{"compound": "ThCr2Si2-type LaCo2Si2", "method": "r²SCAN", "atomic volume [Å³ per atom]": 16, "experimental value": "volume 16.27 Å³/atom (diffraction)"}
{"compound": "Ge4CuSSe4", "space_group": "R3m", "method": "GGA-PBEsol", "atomic volume [Å³ per atom]": 21}
{"compound": "In4P2AsSb", "space_group": "P3m1", "system": "at 4 GPa", "method": "r²SCAN", "atomic volume [Å³ per atom]": 27}
{"compound": "Co4Ti3Al intermetallic", "space_group": "Im-3m", "method": "GGA-PBEsol", "atomic volume [Å³ per atom]": 12}
{"compound": "orthorhombic CsPbBr3", "method": "GGA-PBEsol", "atomic volume [Å³ per atom]": 37, "experimental value": "volume 39.66 Å³/atom (293 K, diffraction)"}
{"compound": "Ba2SrLu4O9 (barium strontium lutetium oxide)", "space_group": "R3", "method": "PBEsol+D3(BJ)", "atomic volume [Å³ per atom]": 15}
{"compound": "SrGaB2O6", "space_group": "R-3", "system": "+1% biaxial strain in the (0001) plane", "method": "GGA-PBEsol", "atomic volume [Å³ per atom]": 11}
{"compound": "TaWGeSi3", "space_group": "P4mm", "method": "BEEF-vdW", "atomic volume [Å³ per atom]": 15}
{"compound": "Sc2AlN3 (scandium aluminum nitride)", "space_group": "Pmmm", "method": "GGA-PBEsol", "atomic volume [Å³ per atom]": 10}
{"compound": "SmTlSe2 (samarium thallium selenide)", "space_group": "R-3m", "method": "HSE", "atomic volume [Å³ per atom]": 30}
{"compound": "KAg2 intermetallic", "space_group": "Imma", "method": "SOGGA", "atomic volume [Å³ per atom]": 25}
{"compound": "Rb3TeF", "space_group": "Pm-3m", "system": "+1% (001) biaxial strain", "method": "PET-OMAD-S (machine-learned potential)", "atomic volume [Å³ per atom]": 33}